{"formula": "Ni4Sn5Ge3", "sg": "P-43m", "xc": "r2SCAN meta-GGA", "V/N [Å^3/atom]": 18.3}
{"formula": "ordered Mg0.75Cd0.25Te", "sg": "P-43m", "xc": "OFR2", "V/N [Å^3/atom]": 33.2}
{"formula": "V3B4", "sg": "Immm", "xc": "r2SCAN+D3(BJ)-ATM", "V/N [Å^3/atom]": 8.4, "observed": "volume = 8.62 Å³/atom (295 K, diffraction)"}
{"formula": "TiNbCN", "sg": "P-3m1", "xc": "r2SCAN-L", "V/N [Å^3/atom]": 10.8}
{"formula": "CrTiSi3C5", "sg": "P3m1", "case": "under biaxial strain of +1% in the (0001) plane", "xc": "r2SCAN meta-GGA", "V/N [Å^3/atom]": 11.3}
{"formula": "Sr2MnO3", "sg": "Immm", "xc": "HSE06 hybrid DFT", "V/N [Å^3/atom]": 14.8}
{"formula": "Hg2Zn3S4Se", "sg": "Imm2", "xc": "PET-OMat-S (machine-learned potential)", "V/N [Å^3/atom]": 23.4}
{"formula": "Y2NO", "sg": "R-3m", "xc": "DFT-LDA", "V/N [Å^3/atom]": 13.5}